When HfAg4 (space group I4/mmm) is calculated with DFT-PBEsol (remark: doubtful: it relaxed to a cell whose proportions differ from the given one's by over 8%), the calculated E_gap is 0.00 eV.
We ran DFT-HSE06 on CoCu5Sn6 (space group R-3) and found that its calculated E_gap is 0.00 eV.
When lanthanum lutetium oxide (LaLuO3) (space group P-6m2) is calculated with DFT-HSE06, the calculated E_gap is 3.21 eV. As measured, LaLuO3 (Pnma) has an optical gap of 5.6 eV (at an unstated temperature, on a single crystal).
We ran DFT-PBEsol on the (110) surface of Co3Pt4Cu (space group P4/mmm) (5.7 Å film) and found that its calculated E_gap is 0.00 eV.
We ran DFT-HSE06 on MoNiAs (space group P-62m) and found that its calculated E_gap is 0.00 eV.
We ran TM on Ta3Ir4Al (space group P4/mmm) and found that its calculated E_gap is 0.00 eV.
We ran DFT (LDA) on the (11-20) facet of KCrOsO6 (space group P312) (5.1 Å film) (remark: not the ground state) and found that its calculated E_gap is 0.88 eV.
When dicopper tin trisulfide (Cu2SnS3) (space group Imm2) is calculated with r2SCAN-L, the calculated E_gap is 0.00 eV.
When the (100) facet of Rh2Pd (space group I4/mmm) (8.1 Å film) is calculated with DFT-r2SCAN, the calculated E_gap is 0.00 eV.
When the (110) facet of Heusler NbNi2Sn (13.0 Å film) is calculated with DFT-PBEsol, the calculated E_gap is 0.00 eV. Experiment gives bulk NbNi2Sn (Heusler, Fm-3m) a band gap of 0 eV (a metal, no gap).
We ran DFT-PBEsol on the (110) surface of V5Cr3 (space group P4/mmm) (8.2 Å film) and found that its calculated E_gap is 0.00 eV.
When the (101) facet of PtIn2 (space group I4/mcm) (4.2 Å film) is calculated with DFT-HSE06, the calculated E_gap is 0.00 eV.